DFT results

## PtSe2, two-dimensional (2D) nanosheet, under an in-plane biaxial strain of +3%
GGA-PBE results
electron affinity: 4.4 eV

## CuC5N3H4S (P2_1), at a pressure of 4 GPa
PBE+D3(BJ) results
mean atomic volume: 10 Å3/atom
experimental value: CuC5N3H4S (P21) at ambient pressure: volume 12.08 Å³/atom (293 K, diffraction)

## SnSSe (C2/m), -0.5% [010] uniaxial strain
PBE+D3(BJ) results
remark: doubtful: the k-points may have missed a band edge, or a crossing of bands
directional harmonic mean hole mass ⟨1/m_h*⟩⁻¹: 0.389 m_e

## Co2Ni2Cu (R3m)
GGA-PBEsol results
mean density of states in a window of roughly ±0.2 eV centred on E_F: 1.038 states/eV per atom
spin polarization P close to the Fermi level: -67.82 %
max. atomic spin moment m_s: 1.582 Bohr magnetons

## YNbO4 (P-4m2), keeping the ScNbO4 lattice
GW (G₀W₀@PBEsol) results
calculated energy gap: 2.8 eV
experimental value: unstrained YNbO4 (C2/c): band gap 4.1 eV

## HfZrCo6B (P4mm), (100) biaxial strain, ε_∥ = -3.6%, ε_⊥ = 0
GGA-PBE results
average distance from each atom to its closest neighbor: 2.167 Å
minimum distance from B to its nearest neighbors: 1.856 Å
longest B bond length in the first coordination shell: 1.931 Å

## BiSbSeTe2, two-dimensional (2D) nanosheet
GGA-PBEsol results
IP: 5.3 eV

## TaRuO4 (Cmmm)
GGA-PBEsol results
mean density of states in a window of roughly ±0.2 eV centred on E_F: 0.621 states/eV per atom